DFT results

At the r²SCAN+rVV10+SOC level, 2H-vanadium disulfide shows a magnetic moment of 0.3 μB/atom.

At the PET-MAD-S 1.6+D3(BJ) (machine-learned potential) level, wurtzite indium arsenide (-0.8% [0001] uniaxial strain) (remark: without LO-TO splitting) shows a highest zone-center phonon of 214 cm-1. Measurements on InAs (P63mc) find a highest zone-centre phonon of 217.2 cm⁻¹ (nanostructure, 78 K, Raman scattering).

At the PBEsol level, CuCdInS3 (space group Cm) shows a formation energy of -0.5 eV/atom.

At the HSE06@PBE level, RbYO2 (space group R-3m) (constrained to the RbLaO2 lattice) shows a computed smallest direct gap of 4.646 eV.

According to r²SCAN, bcc tantalum ((111) biaxial strain, ε∥ = -1.5%, ε⊥ = 0) has a computed band gap of 0.0 eV. Experiment gives unstrained Ta (Im-3m) a band gap of 0 eV (a metal, no gap).

At the SevenNet-0 (machine-learned potential) level, magnesium nitride (Mg3N2) (space group P63/mmc) ((0001) biaxial strain, ε∥ = -2.25%, ε⊥ = 0) (remark: without LO-TO splitting) shows a highest zone-center phonon of 682 cm-1.

At the r²SCAN level, copper aluminum disulfide (CuAlS2) (space group P63/mmc) (-1.2% [11-20] uniaxial strain) shows a volume of 18 Å³/atom. Measurements on unstrained CuAlS2 (I-42d) find a volume of 18.38 Å³/atom (diffraction).

At the PET-MAD-S 1.6 (machine-learned potential) level, La3CuSiSe7 (space group P63) shows a volume of 26 Å³/atom.